delafossite copper indium oxide, [0001]–[1-100] shear strain: +2.4% by PBE0 (remark: without LO-TO splitting) → top zone-centre optical mode 677 1/cm [measured: unstrained CuInO2 (3-layer polytype, R-3m): highest zone-centre phonon 678 cm⁻¹ (powder, Raman)]
tetragonal Au3AgNi2 (space group P4/mmm) by PBEsol+SOC → magnetization M 0.02 Bohr magnetons per atom
V3Al4 (space group Immm) by HSE → formation enthalpy -0.16 eV atom⁻¹
rhombohedral Mg4S2SeTe (space group R3m) by r²SCAN → atomic volume 26.1 Å^3/atom
tetragonal SrSiN2 (space group I-42d) by GGA-PBEsol → formation enthalpy -1.26 eV atom⁻¹
tetragonal Mg5CdZn2O8 (space group P4/mmm) by MACE-MPA-0 (machine-learned potential) → formation enthalpy -2.23 eV atom⁻¹
hexagonal SrAgSb (space group P63/mmc) by PET-OMAD-S (machine-learned potential) → formation enthalpy -0.76 eV atom⁻¹
tetragonal HfVN2 (space group I41/amd) by r²SCAN+rVV10 (remark: not the ground state) → formation enthalpy -1.65 eV atom⁻¹
HfTiNbAu (space group P4mm) by r²SCAN → mean density of states in a window of roughly ±0.2 eV centred on EF 0.982 states/eV per atom, mean carrier speed at the Fermi energy 3.767 10⁵ m/s
orthorhombic iron monoboride (space group Cmcm), (001) biaxial strain, ε = +1.2% by WC → mean density of states in a window of roughly ±0.2 eV centred on EF 0.722 states/eV per atom, mean carrier speed at the Fermi energy 2.997 10⁵ m/s, spin polarization around the Fermi energy -44.83 %, largest on-site spin moment 1.595 μB [measured: unstrained FeB (Pnma): ordered moment 1.1 μB (for Fe, 4 K, magnetisation)]
orthorhombic Sr2LiSi (space group Amm2), in the unit cell of Sr2CuSi by r²SCAN → average nearest-neighbor distance 2.767 Å, mean distance d_avg of the 2 nearest atoms from the Li site 2.411 Å
SnGe (space group P-6m2), -3% uniaxial strain along [0001] by PET-OMat-S (machine-learned potential) → atomic volume 29.5 Å^3/atom